DFT results

HSE06 gives V5In (Cmmm, no. 65) a volume of 14.3 Å³/atom. r2SCAN+rVV10 predicts that Ti4PtAg (Cmmm, no. 65) has a volume of 16.2 Å³/atom. EAM (force field) gives CoNi2Pt3Cu6 (C2/m, no. 12) a volume of 12.1 Å³/atom. r2SCAN+D3(BJ) predicts that TiSe2 (P63mc) (+1.6% biaxial strain in the (0001) plane) has a volume of 22.7 Å³/atom. Experiment gives unstrained TiSe2 (P-3m1) a volume of 21.80 Å³/atom (diffraction). PBEsol+D3(BJ) gives Sr2GeO4 (Ama2, no. 40) a volume of 14.8 Å³/atom. r2SCAN+D3(BJ) gives Ag2BrICl2 (P1) a volume of 27.4 Å³/atom. r2SCAN+rVV10+SOC gives CaPb4Se3S2 (Cm, no. 8) a volume of 27.2 Å³/atom. r2SCAN gives Z-phase TaCrN a volume of 11.0 Å³/atom. r2SCAN+D3(BJ) gives HfMoS3Te (P3m1, no. 156) a volume of 21.3 Å³/atom. LDA predicts that CoAl2 (Fm-3m, no. 225) has a volume of 14.3 Å³/atom. rVV10 gives RuAuSn4 (P4/mmm) a volume of 24.4 Å³/atom. r2SCAN+SOC predicts that Ba2PtAl2 (R-3m, no. 166) has a volume of 33.0 Å³/atom. LDA predicts that rock-salt CsF (Fm-3m, no. 225) has a volume of 24.4 Å³/atom. Experiment gives CsF (Fm-3m) a volume of 27.11 Å³/atom (diffraction). PBEsol predicts that Mg2In3AlO8 (R-3m) has a volume of 12.0 Å³/atom. r2SCAN predicts that Ge4Si3C (P3m1, no. 156) has a volume of 19.0 Å³/atom. SevenNet-0+D3(BJ) (machine-learned potential) gives In3GaS2Se4 (P1, no. 1) a volume of 26.4 Å³/atom. vdW-DF3-opt2 predicts that Pb2SiO4 (I4/mmm) has a volume of 12.8 Å³/atom. Experimentally, Pb2SiO4 (C2) has a volume of 16.01 Å³/atom (diffraction). rSCAN gives RbYS2 (R3m, no. 160) a volume of 27.4 Å³/atom. Experimentally, RbYS2 (R-3m) has a volume of 26.95 Å³/atom (302 K, diffraction). HSE06 gives Mg2ZnC3N6 (C2/m, no. 12) (at 16 gigapascals) a volume of 9.4 Å³/atom. r2SCAN predicts that Hf4In2CO (P-3m1, no. 164) has a volume of 17.2 Å³/atom. HSE06 predicts that Ca3Al2Se6 (R3) has a volume of 29.0 Å³/atom. SCAN+rVV10 predicts that RaSrS2 (R-3m, no. 166) has a volume of 31.3 Å³/atom. r2SCAN+SOC gives monoclinic ScOF (P2_1/c, no. 14) a volume of 11.4 Å³/atom. In the lab, it shows a volume of 11.46 Å³/atom (diffraction). PBEsol predicts that K3BO3 (P6_3/m, no. 176) has a volume of 23.1 Å³/atom.